Compound	Space group	measured	Method	Remark	Result
rhombohedral tetraphosphorus nonaoxide	R-3	-	r2SCAN+D4	-	calculated min. direct gap 6.12 eV
orthorhombic barium platinum oxide (BaPtO2)	Cmcm	-	hybrid DFT (HSE06)	-	calculated min. direct gap 3.51 eV; density ρ 7.85 g cm⁻³; energy above the lowest-energy combination of other phases -10 meV atom⁻¹
NaLiTiO3	C2/m	-	hybrid DFT (HSE06)	-	calculated min. direct gap 4.89 eV
NaHoO2	R3m	-	hybrid DFT (HSE06)	4f levels left out	calculated min. direct gap 5.67 eV
KCu3O4	P4/mmm	-	hybrid DFT (HSE06)	-	calculated min. direct gap 2.82 eV
triclinic mercury platinum iodide (HgPt2I6)	P1	-	hybrid DFT (HSE06)	-	calculated min. direct gap 1.81 eV
triclinic N2S5O7	P1	-	hybrid DFT (HSE06)	-	calculated min. direct gap 3.29 eV
orthorhombic chromium tantalum oxide (Cr2TaO6)	Pna21	-	r2SCAN+U+rVV10	-	calculated min. direct gap 0.11 eV
triclinic BiAgP2S6	P-1	band gap 1.7 eV (powder, 295 K, diffuse reflectance)	hybrid DFT (HSE06)	-	calculated min. direct gap 2.13 eV
rhombohedral hypochlorous acid	R-3	-	r2SCAN+D4	-	calculated min. direct gap 3.43 eV
Li4Fe3O7	C2	-	r2SCAN+U	-	calculated min. direct gap 0.90 eV
TeO2	P21	TeO2 (alpha-TeO2 (paratellurite), P41212): smallest direct gap 3.79 eV (powder, diffuse reflectance spectroscopy); TeO2 (amorphous): optical gap 3.37 eV	DFT (r2SCAN)	-	calculated min. direct gap 4.01 eV; calculated band gap including spin-orbit coupling 3.80 eV
orthorhombic potassium yttrium tetrafluoride	Cmcm	-	DFT (r2SCAN)	-	calculated min. direct gap 7.09 eV
cubic sodium rhenate(VII)	P-43m	-	hybrid DFT (HSE06)	-	calculated min. direct gap 6.00 eV
tetragonal thallium cobalt fluoride (Tl3Co4F13)	I4/mmm	-	hybrid DFT (HSE06)	-	calculated min. direct gap 2.14 eV
monoclinic Al2Si2O7	C2/m	-	hybrid DFT (HSE06)	-	calculated min. direct gap 7.30 eV